Calculated properties

Calculations on the Ca-La-Zn compound Ca2LaZn (P4mm) with DFT-r2SCAN yield a volume of 33.8 Å³ per atom.
With DFT-r2SCAN, we obtain for yttrium neptunium nitride (Y2NpN4) (Pbam) a volume of 14.0 Å³ per atom.
Calculations on calcium tin arsenide (Ca5Sn2As6) (Pbam) with r2SCAN+rVV10 yield a volume of 25.5 Å³ per atom.
With DFT-r2SCAN, we obtain for Ti2TaIr3 (Pmma) a volume of 15.3 Å³ per atom.
Calculations on manganese ruthenium silicide (Mn2RuSi) (F-43m) with DFT-r2SCAN yield a volume of 12.7 Å³ per atom.
With r2SCAN+rVV10, we obtain for vanadium molybdenum telluride (VMoTe4) (P-6m2) a volume of 25.9 Å³ per atom.
With r2SCAN+rVV10, we obtain for the Ca-In-Bi compound Ca2InBi4 (I4/mmm) a volume of 31.6 Å³ per atom.
Calculations on francium copper uranium telluride (FrCuUTe3) (Cmcm) with r2SCAN+rVV10 yield a volume of 35.6 Å³ per atom.
Calculations on the Rh-In-Sn compound RhInSn2 (Cmcm) with DFT-r2SCAN yield a volume of 21.5 Å³ per atom.
With DFT-r2SCAN, we obtain for Rb3Y(BO3)2 (P-3m1) a volume of 16.1 Å³ per atom.
Calculations on cubic double perovskite Sr2MnWO6 with r2SCAN+U yield a volume of 13.1 Å³ per atom. Experimentally, Sr2MnWO6 (P21/c) has a volume of 12.92 Å³/atom (diffraction).
Calculations on the Ti-Ni-Al compound TiNiAl5 (P4/mmm) with DFT-r2SCAN yield a volume of 15.2 Å³ per atom.
Calculations on francium potassium cadmium fluoride (Fr3KCd2F9) (P-3m1) with DFT-r2SCAN yield a volume of 19.7 Å³ per atom.
With r2SCAN+rVV10, we obtain for C14H12N4PbS2 (Pc) a volume of 11.8 Å³ per atom.
Calculations on K2CuFe(CN)6 (C2/m) with DFT-r2SCAN yield a volume of 15.6 Å³ per atom. Experimentally, K2CuFe(CN)6 (P-1) has a volume of 15.84 Å³/atom (diffraction).
Calculations on the V-Mo-Pd compound V4Mo3Pd (P4/mmm) with DFT-r2SCAN yield a volume of 14.2 Å³ per atom.
With DFT-r2SCAN, we obtain for K3RuCl2F6 (P-3m1) a volume of 19.7 Å³ per atom.
With r2SCAN+rVV10, we obtain for BaIn4Te7 (Pmn21) a volume of 37.2 Å³ per atom.
Calculations on BaRu2AsP (I4mm) with DFT-r2SCAN yield a volume of 20.7 Å³ per atom.
With r2SCAN+rVV10, we obtain for scandium hafnium antimonide (Sc5HfSb6) (C2/m) a volume of 24.9 Å³ per atom.
With DFT-r2SCAN, we obtain for ordered CuSn0.5Si0.5As2 (I-4) a volume of 22.0 Å³ per atom.
With DFT-r2SCAN, we obtain for Hf2CSb (R-3m) a volume of 17.6 Å³ per atom.
With DFT-r2SCAN, we obtain for the Ba-Sr-Mg-Zn compound Ba5Sr2MgZn2 (P4/mbm) a volume of 47.4 Å³ per atom.
With r2SCAN+rVV10, we obtain for SrCeCuSe2S (Cmcm) a volume of 24.4 Å³ per atom.